First-principles data

## Cu2MgGeTe4 (I-42m)
hybrid DFT (HSE06) results
calculated bandgap energy: 0.88 eV

## corundum-type Mg4Ta2O9
DD-r2SCANH with spin-orbit coupling results
calculated bandgap energy: 7.34 eV

## HfTe4 (P21/m)
hybrid DFT (HSE06) results
calculated bandgap energy: 0.68 eV

## Mg2V3O9 (Cc)
r2SCAN+U results
calculated bandgap energy: 1.62 eV

## InGa15N16 (Im-3m)
r2SCANh results
calculated bandgap energy: 1.72 eV

## HfTi3C4 (C2/m)
DFT (r2SCAN) results
calculated bandgap energy: 0.00 eV

## wurtzite-stannite Cu2ZnSiS4
DD-r2SCANH with spin-orbit coupling results
calculated bandgap energy: 2.87 eV
experiment: band gap 3.25 eV (orthorhombic, wurtzite-derived)

## Lu2O3 (Pnma)
hybrid DFT (HSE06) results
calculated bandgap energy: 5.76 eV
experiment: Lu2O3 (Ia-3): band gap 5.5 eV

## Li2GeO3 (Cmc21), start: r²SCAN
GW (G0W0@r2SCAN) results
calculated bandgap energy: 7.09 eV
experiment: optical gap 6.0 eV

## body-centered cubic Ag3PO4
HSEsol results
calculated bandgap energy: 1.69 eV

## Li5BrCl4 (R-3m)
hybrid DFT (HSE06) results
calculated bandgap energy: 6.40 eV

## BiInTe (Pnma)
hybrid DFT (HSE06) results
calculated bandgap energy: 1.07 eV

## Pd2Cu5Al (P4/mmm)
DFT (r2SCAN) results
calculated bandgap energy: 0.00 eV

## Zn11GeMo12O48 (C2)
r2SCANh results
calculated bandgap energy: 1.12 eV

## Ba8HfZr7O24 (I4/mmm)
hybrid DFT (HSE06) results
calculated bandgap energy: 4.74 eV

## GeSi7 (P-43m)
an optimally tuned hybrid with spin-orbit coupling results
calculated bandgap energy: 0.92 eV

## Zr18BeC12 (Cm), spin-paired calculation
DFT (r2SCAN) results
calculated bandgap energy: 0.00 eV

## Rb2LiYF6 (Fm-3m)
hybrid DFT (HSE06) results
calculated bandgap energy: 9.35 eV

## rhombohedral BaTiO3 (R3m)
hybrid DFT (HSE06) results
calculated bandgap energy: 4.11 eV
experiment: BaTiO3 (P4mm): band gap 3.2 eV

## PbTiO3 (Pbam)
hybrid DFT (HSE06) results
calculated bandgap energy: 2.70 eV

## Nd6OsTe2 (P-62m)
hybrid DFT (HSE06) results
remark: 4f levels left out
calculated bandgap energy: 0.00 eV

## PdH6C4O4 (P21/m)
G0W0 with spin-orbit coupling results
calculated bandgap energy: 3.15 eV

## Bi24PtSb7S48 (P1)
hybrid DFT (HSE06) results
calculated bandgap energy: 1.39 eV

## RbBa7Sr8O16 (C2/m)
r2SCAN0 results
calculated bandgap energy: 0.77 eV

## MgCdS2 (I-42d)
DD-r2SCANH with spin-orbit coupling results
calculated bandgap energy: 4.06 eV

## Y15Ag16ScSe32 (P1)
hybrid DFT (HSE06) results
calculated bandgap energy: 2.06 eV

## double perovskite Ca2AlNbO6
hybrid DFT (HSE06) results
calculated bandgap energy: 5.12 eV

## Tl3AsSe3 (R3m)
evGW0 results
calculated bandgap energy: 1.40 eV
experiment: band gap 1.3 eV

## Cu7Mn11O24 (P1)
hybrid DFT (HSE06) results
calculated bandgap energy: 1.18 eV

## orthorhombic perovskite SrZrO3 (Pnma)
DD-r2SCANH with spin-orbit coupling results
calculated bandgap energy: 6.34 eV

## CaGeSe2 (Pm)
DD-RSH-CAM with spin-orbit coupling results
calculated bandgap energy: 1.06 eV

## Ca3PdN (Pnma)
hybrid DFT (HSE06) results
calculated bandgap energy: 0.00 eV